| Compound | Symmetry | Case | Theory | Remark | Computed band gap [eV] | lab value |
|---|---|---|---|---|---|---|
| Cu2Al | I41/amd | (001) surface, 16.7 Å film | HISS | - | 0.00 | - |
| CrB-type niobium monoboride | - | - | r2SCAN meta-GGA | - | 0.00 | band gap 0 eV (a metal, no gap) |
| Zn3SeTe2 | Cc | (010)-oriented surface, 12.6 Å slab | HSE06 hybrid DFT | - | 2.43 | - |
| Co5Si | P4/mmm | (101)-oriented surface, 7.4 Å slab | HSE06 hybrid DFT | - | 0.00 | - |
| In5As3Sb2 | C2/m | (001) surface, 13.1 Å film | GGA-PBEsol | - | 0.00 | InAs0.6Sb0.4 (random alloy without CuPt ordering, F-43m): band gap 0.12 eV (film, 13 K, photoluminescence) |
| VNb2TaO8 | Imm2 | (010) surface, 3.4 Å film | HSE06 hybrid DFT | not the ground state | 1.43 | - |
| HfSeTe | Pm | - | HSE12s | doubtful | 0.30 | - |
| La3Li3Sb4 | I-43d | - | HSE06 hybrid DFT | - | 0.69 | - |
| ScAsS | P4/nmm | (100)-oriented surface, 7.3 Å slab | SCAN+rVV10 | - | 0.73 | - |
| K2CdCl4 | C2/m | (100)-oriented surface, 11.5 Å slab | HISS | - | 5.75 | - |
| ZrHgS2 | R-3m | (11-20)-oriented surface, 7.2 Å slab | HSE12s | - | 1.07 | - |
| Ti3Ru2 | P4/mmm | (110)-oriented surface, 8.6 Å slab | r2SCAN meta-GGA | - | 0.00 | - |
| ScTi3In3 | P63/m | (10-10)-oriented surface, 14.2 Å slab | HSE06 hybrid DFT | - | 0.00 | - |
| K2SrCdBi2 | P-4m2 | - | GW (G₀W₀@r2SCAN) | - | 0.65 | - |
| Co4Ni3 | P63/m | - | HSEsol | - | 0.00 | - |
| ordered Ta0.5Nb2.5B4 | C2 | - | HSE03+SOC | - | 0.00 | - |
| Mg2GeSiN4 | I-4 | - | TASK | - | 4.94 | - |
| Hf6ZrTiN2 | Fm-3m | - | HISS | - | 0.00 | - |
| Zr4Fe3RuCo16 | P-43m | - | GGA-PBEsol | - | 0.00 | - |
| Cu2SiSSe2 | Cmc21 | (100) surface, 17.0 Å film | MS-PBEl | - | 1.47 | - |
| V2Sn3Se10 | C2/m | sheet, 1 layer | HSE12s | - | 0.00 | - |
| Mo8Cr | I4/mmm | - | HISS | - | 0.00 | - |
| Hf2TiTe6 | R-3 | two-dimensional structure, 1-layer-thick film | rMS-RPBEl | - | 0.00 | - |
| Zr4CrZn3 | P4/mmm | (110) surface, 4.6 Å film | DFT-LDA | - | 0.00 | - |
| MgAgInSeS2 | Cm | - | HSE06 hybrid DFT | - | 1.62 | - |
| Ba2MgF6 | - | thin film exposing the (100) face, thickness ≈ 8 Å, indices referred to the ordered cell, H substituted for the outermost F | HSE06 hybrid DFT | - | 4.28 | - |
| ZrSnO4 | I-4m2 | - | HISS+SOC | - | 5.94 | - |
| Sc3Co2Pd | P4/mmm | - | PBEsol+SOC | - | 0.00 | - |
| Pt4NiAg | P4/mmm | (101) surface, 8.0 Å film | HSE06 hybrid DFT | - | 0.00 | - |
| FrNa2Bi | - | thin film exposing the (010) face, with a thickness of about 8 Å, orientation given in the ordered crystal's own axes | HSE06 hybrid DFT | - | 0.58 | - |
| AlGa4Sb3Se3 | Pmm2 | - | HSE12s | - | 1.08 | - |
| C2N2H5Cl | Cmc21 | two-dimensional structure, 2 monolayers | rev-vdW-DF2 | - | 3.96 | - |